## FeAg2O3 (C2/m)
r2SCAN+U results
volume: 13.1 Å³/atom

## RhTi (P4/mmm)
r2SCAN meta-GGA results
volume: 14.7 Å³/atom
expt.: volume 14.60 Å³/atom (diffraction)

## Li4GeO4 (Cmcm)
an optimally tuned hybrid with spin-orbit coupling results
calculated band gap: 7.86 eV

## Mn3CuLi2N3 (Pmmn)
r2SCAN meta-GGA results
largest atomic moment: 2.96 μB
magnetisation: 0.00 T
size of the spin polarisation at Fermi level: 0.0 %
lead of parallel spins over the best other order: -298 meV per magnetic atom

## WMoF6 (Pmna)
r2SCAN+U results
density: 5.24 g/cm³

## manganese carbodiimide (Pnma)
r2SCAN+rVV10 results
volume: 10.9 Å³/atom

## Pd3Ir3Co2 (P-3m1)
r2SCAN meta-GGA results
formation energy: 0.02 eV/atom

## CrTeBr (Pmmn)
r2SCAN+rVV10 results
density: 5.44 g/cm³
energy above competing phases: 27 meV/atom
cohesive energy: 3.29 eV/atom
states at Fermi level: 0.17 per eV per atom

## copper cobaltite (R3m)
r2SCAN meta-GGA results
formation energy: -1.14 eV/atom

## Mg4Fe2TiO8 (I4/mmm)
HSE06 hybrid DFT results
calculated least direct gap: 2.46 eV
density: 4.17 g/cm³

## SrTiO3 (R-3)
r2SCANh results
calculated least direct gap: 5.11 eV
density: 4.64 g/cm³
expt.: SrTiO3 (Pm-3m): smallest direct gap 3.85 eV (spectroscopic ellipsometry at room temperature), density 5.13 g/cm³ (synthetic)

## Rh5TlS8 (C2/m)
r2SCAN meta-GGA results
density: 6.19 g/cm³
energy above competing phases: 30 meV/atom
cohesive energy: 4.36 eV/atom

## PtK2S2 (Immm)
r2SCAN meta-GGA results
formation energy: -1.12 eV/atom

## Eu3As2O8 (R-3m)
r2SCAN meta-GGA results
volume: 13.8 Å³/atom

## KInSn2Se6 (P1)
r2SCAN+rVV10 results
magnetic moment: 0.00 μB/atom

## MoNbSr2O6 (I4/m)
HSE06 hybrid DFT results
volume: 12.9 Å³/atom

## LuCsPoTe (I212121)
HSEsol results
volume: 48.2 Å³/atom

## InSiSe3 (R-3)
evGW0 results
calculated band gap: 1.98 eV

## copper aluminum ditelluride (I-42d)
HSEsol results
calculated band gap: 2.24 eV
expt.: band gap 2.06 eV (chalcopyrite, 300 K)

## Na2ZnSiS4 (I-4)
HSE06 hybrid DFT results
calculated band gap: 4.43 eV

## SrKCl3 (R-3)
HSE06 hybrid DFT results
calculated band gap: 6.73 eV

## GdCuOSe (P4/nmm)
r2SCAN meta-GGA results
shear modulus: 39 GPa
Young's modulus: 102 GPa

## Ba3TeF4 (P4/mmm)
r2SCANh results
magnetic moment: 0.00 μB/atom

## Fe2Na5O8 (Cmm2)
r2SCAN+U results
formation energy: -1.38 eV/atom

## GaScBi2O6 (Cm)
vdW-DF3-opt2 results
magnetic moment: 0.00 μB/atom

## NaLuSi2O8H4 (I-4)
r2SCAN+rVV10 results
volume: 9.0 Å³/atom

## nevskite (BiSe) (P-3m1)
r2SCAN+rVV10 results
volume: 30.1 Å³/atom
expt.: BiSe (Fm-3m): volume 26.87 Å³/atom (diffraction)

## cubic zinc hexafluorozirconate
DFT (PBE) results
magnetic moment: 0.00 μB/atom

## PtSc2Li (Fm-3m)
r2SCAN meta-GGA results
density: 6.80 g/cm³
energy above competing phases: 5 meV/atom
cohesive energy: 4.61 eV/atom
states at Fermi level: 0.75 per eV per atom

## Tl5ScO4 (C2/m)
r2SCAN+rVV10 results
bulk modulus: 28 GPa

## Ti3Mn3O8 (P21/c), double counting: fixed, kelvin: 600
PBEsol+DMFT at 600 K with a fixed double counting results
magnetic ions' share of the states at the poorer edge of the gap by DMFT, taken as 0 if there is no gap or a wide band sets it: 0.0 %

## corundum-type indium oxide (R-3c)
r2SCAN meta-GGA results
electronic permittivity by r2SCAN: 4.47
expt.: In2O3 (Ia-3): electronic permittivity 3.95